Relaxed structures from a DFT study of Ca on Bi's site in SrBi2Ta2O9 (Cmc21)

They can include metastable forms and reference structures, such as a clean host or a free molecule. Learned potentials proposed many of the starting structures, and made any amorphous part.

A periodic cell (Bi35CaO162Sr18Ta36, charge +1), relaxed in r2SCAN:
252
Lattice="12.5713 8.3291 0 12.5713 -8.3291 0 0 0 -16.6749" pbc="T T T"
Bi 17.657 -1.282 -16.339
Bi 7.489 -1.215 -16.324
Ca 5.037 1.548 -16.303
Bi 20.12 1.535 -16.301
Bi 7.641 4.342 -16.296
Bi 17.621 4.287 -16.313
O 10.294 -2.667 -15.499
O 14.664 -2.711 -15.496
O 2.119 0.09 -15.526
O 23.006 0.076 -15.52
O 14.709 2.829 -15.505
O 10.432 2.865 -15.521
O 10.838 -5.49 -15.382
O 14.24 -5.505 -15.384
O 14.256 0.032 -15.391
O 10.897 0.061 -15.416
O 10.931 5.615 -15.409
O 14.307 5.608 -15.393
O 18.846 -2.794 -15.112
O 6.305 -2.742 -15.098
O 18.886 0.029 -15.108
O 18.825 2.81 -15.101
O 6.209 -0.021 -15.003
O 6.684 2.686 -14.832
O 12.546 -7.186 -14.073
O 12.482 -1.656 -14.098
O 8.634 -0.653 -14.059
O 3.955 1.767 -14.129
O 21.176 1.754 -14.112
O 12.604 3.933 -14.139
O 16.53 4.497 -14.066
O 8.685 4.631 -14.102
Sr 12.563 -4.177 -13.982
Ta 14.688 -1.378 -14.01
Ta 10.497 -1.345 -14.007
O 16.514 -1.055 -14.044
Ta 2.135 1.403 -14.012
Sr 12.581 1.414 -14.011
Ta 23.041 1.388 -14.003
Ta 10.515 4.204 -14.024
Ta 14.66 4.164 -14.006
Sr 12.598 6.965 -13.987
Bi 7.549 -4.406 -13.504
Bi 17.692 -4.427 -13.499
Bi 4.962 -1.696 -13.534
Bi 20.135 -1.622 -13.489
Bi 7.309 1.059 -13.488
Bi 17.631 1.16 -13.543
O 10.348 -2.81 -12.728
O 14.601 -2.84 -12.725
O 2.119 -0.086 -12.74
O 23.008 -0.075 -12.721
O 14.614 2.689 -12.72
O 10.581 2.757 -12.746
O 10.838 -5.594 -12.625
O 14.262 -5.61 -12.619
O 10.93 -0.038 -12.621
O 14.217 -0.049 -12.623
O 10.931 5.525 -12.631
O 14.262 5.494 -12.62
O 6.293 -2.918 -12.304
O 18.866 -2.942 -12.308
O 6.161 -0.192 -12.253
O 18.872 -0.133 -12.299
O 18.837 2.63 -12.325
O 6.284 2.545 -12.247
O 8.602 1.144 -11.743
O 16.514 -4.515 -11.375
O 8.593 -4.57 -11.325
O 12.524 -3.928 -11.311
O 3.925 -1.84 -11.309
O 21.206 -1.823 -11.349
O 16.509 0.999 -11.319
Ta 10.497 1.402 -11.276
O 12.571 7.198 -11.28
Sr 12.555 -6.942 -11.218
Ta 10.444 -4.179 -11.231
Ta 14.668 -4.184 -11.241
Sr 12.549 -1.411 -11.194
Ta 14.686 1.355 -11.23
O 12.499 1.622 -11.224
Sr 12.57 4.148 -11.209
Ta 10.482 6.918 -11.228
Ta 14.663 6.925 -11.22
Bi 7.473 -1.331 -10.689
Bi 17.61 -1.26 -10.731
Bi 20.094 1.531 -10.726
Bi 7.574 4.304 -10.664
Bi 17.568 4.285 -10.73
Bi 4.98 1.508 -10.619
O 14.646 -2.713 -9.952
O 2.146 0.079 -9.956
O 10.333 2.846 -9.971
O 14.672 2.843 -9.963
O 10.415 -2.711 -9.947
O 10.675 0.061 -9.868
O 23.008 0.062 -9.946
O 10.838 -5.508 -9.839
O 14.267 -5.498 -9.845
O 14.252 0.047 -9.845
O 10.866 5.588 -9.843
O 14.238 5.598 -9.831
O 6.266 -2.725 -9.544
O 18.852 -2.692 -9.531
O 6.276 0.077 -9.525
O 18.855 0.067 -9.529
O 18.824 2.837 -9.532
O 6.283 2.851 -9.501
O 12.52 -1.589 -8.562
O 12.568 -7.189 -8.543
Ta 14.648 -1.383 -8.453
O 8.55 -1.091 -8.487
O 16.495 -1.033 -8.543
O 21.174 1.75 -8.516
O 3.931 1.772 -8.507
O 12.531 3.881 -8.549
Ta 14.648 4.165 -8.451
O 16.496 4.526 -8.546
O 8.607 4.562 -8.535
Ta 14.635 -6.931 -8.44
Sr 12.545 -4.142 -8.438
Ta 10.413 -1.39 -8.442
Sr 12.531 1.36 -8.433
Ta 23.023 1.398 -8.447
Ta 10.465 4.163 -8.445
Sr 12.548 6.947 -8.427
Bi 17.587 1.197 -7.952
Bi 7.532 -4.365 -7.934
Bi 17.584 -4.34 -7.924
Bi 4.989 -1.589 -7.892
Bi 20.107 -1.564 -7.936
Bi 7.522 1.192 -7.894
O 10.459 -2.864 -7.17
O 14.616 -2.853 -7.174
O 2.091 -0.083 -7.177
O 23.037 -0.083 -7.17
O 10.43 2.684 -7.179
O 14.644 2.689 -7.176
O 10.874 -5.613 -7.059
O 14.238 -5.606 -7.056
O 10.825 -0.057 -7.064
O 14.242 -0.06 -7.063
O 10.863 5.49 -7.058
O 14.236 5.486 -7.063
O 6.284 -2.893 -6.752
O 18.823 2.664 -6.751
O 18.836 -2.877 -6.743
O 6.224 -0.093 -6.719
O 18.854 -0.104 -6.747
O 6.286 2.676 -6.732
O 8.61 -4.567 -5.78
O 16.497 -4.537 -5.785
O 3.925 -1.786 -5.795
O 21.185 -1.774 -5.753
O 16.499 0.992 -5.768
Ta 10.46 -4.185 -5.663
Ta 14.646 -4.18 -5.664
O 12.55 -3.933 -5.716
O 8.593 1.009 -5.749
Ta 10.452 1.369 -5.66
Ta 14.653 1.36 -5.671
O 12.542 1.611 -5.734
Ta 10.46 6.924 -5.662
Ta 14.64 6.924 -5.664
O 12.569 7.181 -5.732
Sr 12.552 -6.953 -5.635
Sr 12.543 -1.405 -5.646
Sr 12.56 4.136 -5.642
Bi 17.59 -1.229 -5.165
Bi 20.101 1.543 -5.173
Bi 7.531 4.322 -5.163
Bi 17.596 4.309 -5.159
Bi 7.523 -1.216 -5.126
Bi 5.019 1.552 -5.149
O 10.43 -2.71 -4.391
O 14.678 -2.704 -4.392
O 2.117 0.074 -4.39
O 23.018 0.069 -4.389
O 14.673 2.843 -4.397
O 10.442 2.855 -4.399
O 10.853 -5.511 -4.272
O 14.264 -5.505 -4.273
O 10.842 0.04 -4.278
O 14.254 0.042 -4.278
O 10.878 5.599 -4.281
O 14.265 5.596 -4.278
O 6.286 -2.7 -3.972
O 18.845 -2.686 -3.968
O 18.865 0.073 -3.971
O 18.834 2.848 -3.978
O 6.286 2.865 -3.964
O 6.238 0.083 -3.943
O 12.558 -1.643 -2.961
O 8.595 -1.035 -2.967
O 16.504 -1.009 -2.972
O 21.177 1.765 -2.976
O 12.567 3.91 -2.953
O 16.517 4.534 -2.978
O 8.62 4.561 -2.977
O 12.558 -7.19 -2.949
Ta 10.457 -6.927 -2.877
Ta 14.661 -6.925 -2.881
Sr 12.545 -4.159 -2.854
Ta 10.446 -1.38 -2.881
Ta 14.653 -1.388 -2.885
Sr 12.558 1.387 -2.87
O 3.939 1.783 -2.922
Ta 10.47 4.177 -2.89
Ta 14.669 4.166 -2.89
Sr 12.568 6.949 -2.866
Bi 7.545 -4.358 -2.394
Bi 5.019 -1.565 -2.387
Bi 20.119 -1.57 -2.429
Bi 17.585 1.197 -2.393
Bi 17.612 -4.352 -2.345
Bi 7.499 1.252 -2.329
O 10.442 -2.854 -1.606
O 14.668 -2.86 -1.596
O 2.124 -0.075 -1.618
O 23 -0.089 -1.615
O 10.438 2.697 -1.623
O 14.691 2.692 -1.611
O 10.852 -5.608 -1.489
O 14.227 -5.6 -1.488
O 10.866 -0.051 -1.506
O 14.248 -0.058 -1.5
O 10.884 5.497 -1.504
O 14.275 5.501 -1.502
O 6.312 -2.856 -1.187
O 18.859 -2.832 -1.177
O 18.875 -0.097 -1.202
O 18.822 2.69 -1.194
O 6.345 2.752 -1.167
O 6.21 -0.075 -1.147
O 8.601 -4.582 -0.226
O 16.499 -4.623 -0.177
O 21.213 -1.852 -0.173
O 3.959 -1.756 -0.204
O 8.618 0.985 -0.216
O 16.513 0.971 -0.222
O 12.568 1.641 -0.181
O 12.574 7.193 -0.188
Sr 12.55 -6.945 -0.073
Ta 10.446 -4.168 -0.09
Ta 14.676 -4.198 -0.099
O 12.522 -3.909 -0.133
Sr 12.563 -1.402 -0.104
Ta 10.466 1.377 -0.113
Ta 14.674 1.361 -0.116
Sr 12.588 4.153 -0.106
Ta 10.485 6.926 -0.114
Ta 14.68 6.927 -0.114

A periodic cell (Bi35CaO162Sr18Ta36, atomic moments summing to 0.9 μB), relaxed in r2SCAN with forces of up to 0.10 eV/Å left:
252
Lattice="12.5713 8.3291 0 12.5713 -8.3291 0 0 0 -16.6749" pbc="T T T"
Bi 7.496 -1.199 -16.315
Bi 17.621 -1.236 -16.319
Bi 20.12 1.548 -16.306
Ca 5.013 1.551 -16.321
Bi 7.554 4.294 -16.298
Bi 17.606 4.312 -16.316
O 10.411 -2.687 -15.516
O 14.701 -2.709 -15.521
O 2.146 0.092 -15.54
O 23.026 0.077 -15.525
O 14.687 2.847 -15.524
O 10.449 2.861 -15.525
O 10.868 -5.496 -15.398
O 14.252 -5.503 -15.395
O 14.269 0.044 -15.405
O 10.887 0.055 -15.407
O 10.903 5.609 -15.41
O 14.285 5.61 -15.399
O 6.304 -2.722 -15.112
O 18.832 -2.725 -15.117
O 18.882 0.067 -15.114
O 18.837 2.841 -15.114
O 6.228 0.004 -15.031
O 6.479 2.839 -14.952
O 12.56 -7.192 -14.083
O 12.563 -1.645 -14.098
O 16.521 -1.01 -14.1
O 8.639 -0.888 -14.067
O 3.953 1.78 -14.116
O 21.194 1.768 -14.12
O 12.589 3.923 -14.102
O 16.528 4.52 -14.118
O 8.657 4.601 -14.096
Ta 10.477 -6.934 -14.012
Sr 12.575 -4.167 -13.988
Ta 10.495 -1.366 -14.013
Ta 14.681 -1.382 -14.016
Ta 2.131 1.406 -14.015
Sr 12.584 1.404 -14.004
Ta 10.49 4.192 -14.019
Ta 14.673 4.172 -14.015
Sr 12.586 6.957 -13.989
Bi 17.656 -4.386 -13.556
Bi 5.018 -1.598 -13.554
Bi 7.543 -4.368 -13.529
Bi 20.122 -1.595 -13.525
Bi 7.415 1.149 -13.535
Bi 17.612 1.185 -13.538
O 10.5 2.714 -12.752
O 14.675 -2.855 -12.739
O 10.439 -2.844 -12.743
O 2.123 -0.087 -12.746
O 23.021 -0.082 -12.738
O 14.677 2.689 -12.742
O 10.868 -5.606 -12.623
O 14.269 -5.61 -12.619
O 10.913 -0.052 -12.627
O 14.258 -0.058 -12.625
O 10.907 5.505 -12.623
O 14.279 5.493 -12.622
O 6.304 -2.88 -12.331
O 18.855 -2.907 -12.332
O 6.203 -0.122 -12.29
O 18.872 -0.112 -12.323
O 6.296 2.627 -12.286
O 18.84 2.666 -12.334
O 8.621 1.033 -11.496
O 8.619 -4.556 -11.338
O 16.523 -4.554 -11.314
O 12.56 -3.925 -11.305
O 3.946 -1.8 -11.305
O 21.202 -1.796 -11.343
O 16.519 0.99 -11.329
Ta 10.493 1.387 -11.26
O 12.556 1.633 -11.293
O 12.575 7.187 -11.297
Sr 12.573 -6.949 -11.218
Ta 10.468 -4.18 -11.235
Ta 14.684 -4.183 -11.238
Sr 12.569 -1.408 -11.205
Ta 14.68 1.367 -11.237
Sr 12.577 4.156 -11.211
Ta 10.476 6.924 -11.236
Ta 14.678 6.928 -11.233
Bi 17.591 4.327 -10.752
Bi 7.508 -1.253 -10.736
Bi 17.606 -1.227 -10.747
Bi 5.007 1.55 -10.698
Bi 20.105 1.556 -10.744
Bi 7.553 4.33 -10.724
O 10.444 -2.703 -9.961
O 14.676 -2.701 -9.962
O 2.127 0.079 -9.962
O 23.023 0.07 -9.959
O 10.421 2.846 -9.97
O 14.686 2.849 -9.968
O 10.81 0.058 -9.856
O 10.866 -5.503 -9.843
O 14.266 -5.501 -9.841
O 14.259 0.053 -9.845
O 10.874 5.598 -9.843
O 14.258 5.603 -9.84
O 6.291 -2.694 -9.555
O 18.848 -2.686 -9.548
O 6.275 0.09 -9.538
O 18.867 0.086 -9.547
O 6.298 2.863 -9.529
O 18.839 2.863 -9.548
O 16.512 -1.007 -8.558
O 8.621 4.55 -8.55
O 16.515 4.544 -8.556
O 12.57 -7.19 -8.529
Ta 10.468 -6.931 -8.456
Ta 14.659 -6.928 -8.451
O 12.554 -1.619 -8.541
Ta 10.451 -1.381 -8.454
Ta 14.665 -1.377 -8.459
O 8.6 -1.028 -8.544
O 3.942 1.773 -8.533
O 21.19 1.766 -8.548
O 12.561 3.904 -8.535
Ta 10.471 4.173 -8.454
Ta 14.667 4.173 -8.459
Sr 12.566 -4.151 -8.438
Sr 12.558 1.386 -8.434
Sr 12.567 6.948 -8.434
Bi 7.541 -4.351 -7.96
Bi 17.599 -4.338 -7.958
Bi 20.111 -1.565 -7.958
Bi 17.6 1.207 -7.965
Bi 5.024 -1.572 -7.944
Bi 7.532 1.207 -7.941
O 10.454 -2.86 -7.183
O 14.669 -2.855 -7.186
O 2.107 -0.083 -7.183
O 23.028 -0.081 -7.182
O 10.449 2.691 -7.186
O 14.676 2.691 -7.187
O 10.875 -5.61 -7.065
O 14.257 -5.608 -7.061
O 10.859 -0.059 -7.066
O 14.258 -0.059 -7.065
O 10.874 5.493 -7.064
O 14.259 5.491 -7.065
O 6.298 -2.88 -6.771
O 18.842 -2.873 -6.765
O 6.255 -0.09 -6.751
O 18.868 -0.099 -6.767
O 6.295 2.68 -6.76
O 18.841 2.675 -6.766
O 8.623 -4.558 -5.778
O 16.514 -4.545 -5.784
O 3.942 -1.781 -5.783
O 21.194 -1.777 -5.777
O 8.615 1.005 -5.766
O 16.514 0.998 -5.778
Ta 10.472 -4.181 -5.673
Ta 14.667 -4.176 -5.676
O 12.567 -3.924 -5.744
Ta 10.466 1.373 -5.672
Ta 14.666 1.37 -5.677
O 12.562 1.624 -5.747
Sr 12.569 4.147 -5.651
Ta 10.469 6.926 -5.674
Ta 14.664 6.925 -5.676
O 12.571 7.183 -5.745
Sr 12.567 -6.953 -5.649
Sr 12.564 -1.4 -5.65
Bi 7.54 -1.208 -5.157
Bi 17.603 -1.219 -5.177
Bi 5.029 1.561 -5.176
Bi 20.113 1.557 -5.181
Bi 7.535 4.333 -5.175
Bi 17.603 4.333 -5.182
O 10.455 -2.702 -4.405
O 14.684 -2.699 -4.405
O 2.12 0.076 -4.405
O 23.021 0.075 -4.405
O 10.453 2.855 -4.407
O 14.681 2.851 -4.409
O 10.873 -5.503 -4.284
O 14.274 -5.502 -4.285
O 10.866 0.048 -4.284
O 14.264 0.05 -4.285
O 10.876 5.603 -4.286
O 14.267 5.601 -4.286
O 6.297 -2.691 -3.987
O 18.847 -2.682 -3.985
O 6.255 0.088 -3.972
O 18.869 0.092 -3.988
O 6.294 2.862 -3.987
O 18.845 2.866 -3.989
O 12.568 -7.191 -2.975
O 12.572 -1.636 -2.965
O 8.613 -1.031 -2.991
O 16.516 -0.999 -2.994
O 3.948 1.77 -2.955
O 21.194 1.773 -2.994
O 12.57 3.915 -2.968
O 16.52 4.537 -2.997
O 8.624 4.554 -2.992
Ta 10.472 -6.929 -2.893
Ta 14.669 -6.927 -2.895
Sr 12.567 -4.155 -2.87
Ta 10.46 -1.378 -2.892
Ta 14.668 -1.381 -2.894
Sr 12.567 1.393 -2.873
Ta 10.472 4.177 -2.895
Ta 14.673 4.173 -2.897
Sr 12.574 6.949 -2.873
Bi 7.544 -4.335 -2.406
Bi 17.607 -4.346 -2.367
Bi 5.025 -1.553 -2.4
Bi 20.116 -1.566 -2.4
Bi 17.6 1.215 -2.408
Bi 7.502 1.252 -2.356
O 10.456 -2.859 -1.624
O 14.693 -2.862 -1.621
O 2.124 -0.079 -1.629
O 23.032 -0.083 -1.627
O 10.448 2.693 -1.628
O 14.683 2.692 -1.629
O 10.872 -5.608 -1.504
O 14.242 -5.609 -1.507
O 10.865 -0.054 -1.506
O 14.264 -0.057 -1.506
O 10.881 5.497 -1.507
O 14.275 5.497 -1.509
O 6.306 -2.857 -1.209
O 18.836 -2.839 -1.189
O 6.215 -0.067 -1.178
O 18.874 -0.083 -1.212
O 6.343 2.749 -1.201
O 18.842 2.691 -1.212
O 8.621 -4.561 -0.221
O 16.504 -4.631 -0.217
O 12.559 -3.916 -0.176
O 3.955 -1.769 -0.218
O 21.202 -1.775 -0.214
O 8.615 1.007 -0.201
O 16.521 1.003 -0.223
O 12.568 1.633 -0.191
O 12.584 7.19 -0.192
Sr 12.567 -6.951 -0.086
Ta 10.468 -4.177 -0.112
Ta 14.68 -4.193 -0.115
Sr 12.572 -1.402 -0.104
Ta 10.47 1.377 -0.116
Ta 14.675 1.369 -0.119
Sr 12.582 4.154 -0.101
Ta 10.473 6.928 -0.118
Ta 14.675 6.928 -0.118

A periodic cell (Bi35CaO162Sr18Ta36, charge +1), relaxed in r2SCAN:
252
Lattice="12.5713 8.3291 0 12.5713 -8.3291 0 0 0 -16.6749" pbc="T T T"
O 6.222 -0.154 -16.381
Ca 4.876 1.721 -16.352
Bi 7.83 -1.638 -16.339
Bi 17.636 -1.244 -16.336
Bi 20.115 1.538 -16.291
Bi 7.509 4.244 -16.278
Bi 17.628 4.317 -16.295
O 2.181 0.091 -15.557
O 10.465 -2.697 -15.547
O 14.673 -2.7 -15.51
O 23.038 0.07 -15.522
O 10.433 2.853 -15.525
O 14.719 2.853 -15.523
O 10.864 -5.506 -15.4
O 14.3 -5.505 -15.401
O 14.277 0.043 -15.391
O 10.88 0.055 -15.403
O 10.88 5.6 -15.403
O 14.268 5.606 -15.391
O 6.412 -2.746 -15.117
O 18.823 -2.72 -15.093
O 18.894 0.061 -15.117
O 18.844 2.818 -15.078
O 6.388 2.859 -14.998
O 8.599 -1.063 -14.289
O 12.581 -7.184 -14.1
O 12.536 -1.64 -14.071
O 16.529 -1.022 -14.078
O 3.985 1.731 -14.117
O 21.205 1.745 -14.097
O 12.589 3.902 -14.094
O 16.534 4.565 -14.104
Ta 10.495 -6.945 -14.009
Sr 12.592 -4.175 -13.985
Ta 10.485 -1.39 -14.013
Ta 14.698 -1.381 -14.006
Ta 2.157 1.399 -14.02
Sr 12.571 1.386 -13.995
Ta 10.477 4.179 -14.014
Ta 14.667 4.166 -14.013
O 8.639 4.56 -14.05
Sr 12.577 6.954 -13.993
Bi 17.679 -4.363 -13.579
Bi 7.572 -4.403 -13.488
Bi 20.128 -1.588 -13.527
Bi 17.628 1.187 -13.534
Bi 4.982 -1.654 -13.432
Bi 7.628 1.317 -13.358
O 10.409 -2.87 -12.753
O 2.116 -0.097 -12.768
O 10.46 2.689 -12.755
O 14.682 -2.859 -12.732
O 23.06 -0.093 -12.737
O 14.692 2.686 -12.74
O 10.877 -5.615 -12.623
O 14.308 -5.614 -12.621
O 10.799 -0.067 -12.624
O 14.255 -0.061 -12.619
O 10.909 5.494 -12.615
O 14.27 5.484 -12.623
O 6.295 -0.1 -12.453
O 6.301 -2.916 -12.304
O 18.863 -2.883 -12.321
O 18.886 -0.114 -12.327
O 18.843 2.65 -12.3
O 6.355 2.709 -12.252
O 3.963 -1.774 -11.429
O 8.605 1.095 -11.367
O 8.629 -4.582 -11.316
O 12.56 -3.933 -11.319
O 21.206 -1.767 -11.332
O 16.526 0.992 -11.322
O 12.542 1.621 -11.325
O 12.611 7.179 -11.293
Sr 12.582 -6.947 -11.222
O 16.532 -4.561 -11.235
Ta 10.482 -4.188 -11.23
Ta 14.696 -4.188 -11.231
Sr 12.568 -1.413 -11.21
Ta 10.511 1.394 -11.217
Ta 14.694 1.359 -11.236
Sr 12.593 4.153 -11.203
Ta 10.474 6.916 -11.232
Ta 14.655 6.933 -11.238
Bi 17.619 -1.245 -10.754
Bi 7.524 -1.243 -10.701
Bi 20.128 1.524 -10.734
Bi 4.993 1.597 -10.69
Bi 7.545 4.328 -10.722
Bi 17.621 4.274 -10.712
O 10.46 -2.699 -9.973
O 14.663 -2.7 -9.961
O 2.159 0.079 -9.977
O 23.05 0.07 -9.965
O 14.677 2.841 -9.967
O 10.46 2.866 -9.961
O 10.88 -5.509 -9.836
O 14.25 -5.505 -9.844
O 10.844 0.058 -9.844
O 14.251 0.052 -9.846
O 10.89 5.604 -9.839
O 14.319 5.603 -9.844
O 6.254 0.081 -9.556
O 6.309 -2.705 -9.546
O 18.845 -2.693 -9.537
O 18.873 0.07 -9.548
O 18.86 2.84 -9.536
O 6.309 2.866 -9.511
O 8.608 -1.04 -8.582
O 16.515 -1.006 -8.561
O 3.951 1.782 -8.58
O 12.593 -7.202 -8.531
Ta 10.482 -6.937 -8.454
Ta 14.665 -6.928 -8.454
O 12.556 -1.625 -8.525
Ta 14.67 -1.38 -8.458
O 21.203 1.745 -8.539
O 12.586 3.921 -8.53
O 16.538 4.509 -8.537
O 8.637 4.555 -8.521
Sr 12.578 -4.153 -8.433
Ta 10.465 -1.389 -8.448
Sr 12.575 1.39 -8.415
Ta 10.482 4.182 -8.442
Ta 14.683 4.164 -8.449
Sr 12.59 6.94 -8.428
Bi 20.123 -1.568 -7.959
Bi 17.6 1.188 -7.966
Bi 7.564 -4.359 -7.948
Bi 17.602 -4.337 -7.946
Bi 5.035 -1.577 -7.928
Bi 7.523 1.207 -7.926
O 10.449 -2.87 -7.19
O 14.687 -2.858 -7.186
O 2.137 -0.087 -7.193
O 23.054 -0.09 -7.185
O 10.472 2.691 -7.187
O 14.687 2.684 -7.184
O 10.892 -5.617 -7.065
O 14.283 -5.61 -7.064
O 10.851 -0.06 -7.064
O 14.269 -0.059 -7.064
O 10.9 5.495 -7.056
O 14.285 5.492 -7.065
O 6.303 -2.907 -6.769
O 18.851 -2.871 -6.759
O 18.877 -0.1 -6.763
O 18.845 2.672 -6.758
O 6.258 -0.102 -6.738
O 6.3 2.682 -6.749
O 8.633 -4.574 -5.777
O 16.526 -4.556 -5.758
O 3.963 -1.791 -5.778
O 21.208 -1.771 -5.78
O 8.616 1.017 -5.761
O 16.527 0.991 -5.779
Sr 12.585 -6.953 -5.651
Ta 10.48 -4.186 -5.672
Ta 14.68 -4.176 -5.671
O 12.577 -3.923 -5.746
Sr 12.572 -1.398 -5.653
Ta 10.47 1.375 -5.67
Ta 14.682 1.366 -5.673
O 12.574 1.621 -5.739
Sr 12.587 4.146 -5.652
Ta 10.483 6.923 -5.677
Ta 14.683 6.926 -5.673
O 12.593 7.183 -5.738
Bi 17.606 -1.228 -5.168
Bi 20.116 1.525 -5.198
Bi 7.55 4.332 -5.189
Bi 17.621 4.298 -5.236
Bi 7.537 -1.187 -5.082
Bi 5.036 1.56 -5.13
O 10.456 -2.702 -4.411
O 14.706 -2.698 -4.405
O 2.148 0.085 -4.411
O 23.035 0.077 -4.408
O 10.456 2.859 -4.408
O 14.713 2.854 -4.409
O 10.884 -5.504 -4.281
O 14.274 -5.5 -4.285
O 10.866 0.051 -4.285
O 14.282 0.052 -4.282
O 10.884 5.604 -4.283
O 14.291 5.605 -4.284
O 6.287 -2.73 -3.994
O 18.86 -2.691 -3.98
O 18.877 0.081 -3.983
O 18.848 2.842 -4
O 6.317 2.877 -3.983
O 6.257 0.093 -3.888
O 12.58 -7.186 -2.967
O 12.586 -1.637 -2.993
O 8.629 -1.028 -2.963
O 16.53 -1.01 -2.981
O 3.954 1.81 -2.961
O 21.2 1.765 -2.994
O 12.588 3.909 -2.989
O 8.627 4.539 -2.975
Ta 10.481 -6.941 -2.903
Ta 14.684 -6.926 -2.894
Sr 12.58 -4.157 -2.877
Ta 10.483 -1.38 -2.893
Ta 14.674 -1.376 -2.895
Sr 12.577 1.387 -2.874
Ta 10.474 4.178 -2.896
Ta 14.652 4.164 -2.891
O 16.519 4.569 -2.936
Sr 12.578 6.951 -2.878
Bi 7.552 -4.376 -2.452
Bi 17.626 -4.286 -2.412
Bi 4.93 -1.702 -2.423
Bi 20.136 -1.562 -2.382
Bi 17.604 1.208 -2.404
Bi 7.557 1.328 -2.334
O 10.488 -2.859 -1.631
O 14.67 -2.853 -1.623
O 2.147 -0.089 -1.639
O 23.05 -0.084 -1.63
O 10.491 2.699 -1.633
O 14.691 2.686 -1.627
O 10.866 -5.615 -1.504
O 14.267 -5.613 -1.497
O 10.915 -0.066 -1.509
O 14.271 -0.06 -1.501
O 10.89 5.498 -1.507
O 14.229 5.489 -1.516
O 6.325 -2.857 -1.224
O 18.833 -2.814 -1.177
O 18.892 -0.073 -1.201
O 6.058 0.039 -1.159
O 18.854 2.692 -1.211
O 6.354 2.798 -1.212
O 3.911 -1.895 -0.274
O 8.656 0.981 -0.319
O 8.613 -4.461 -0.198
O 16.516 -4.529 -0.241
O 12.576 -3.938 -0.18
O 21.199 -1.733 -0.23
O 16.529 0.996 -0.225
O 12.585 1.633 -0.176
O 12.59 7.192 -0.181
Sr 12.581 -6.954 -0.087
Ta 10.491 -4.199 -0.123
Ta 14.674 -4.173 -0.119
Sr 12.582 -1.409 -0.09
Ta 10.484 1.365 -0.12
Ta 14.683 1.365 -0.113
Sr 12.568 4.145 -0.091
Ta 10.468 6.923 -0.12
Ta 14.658 6.916 -0.12
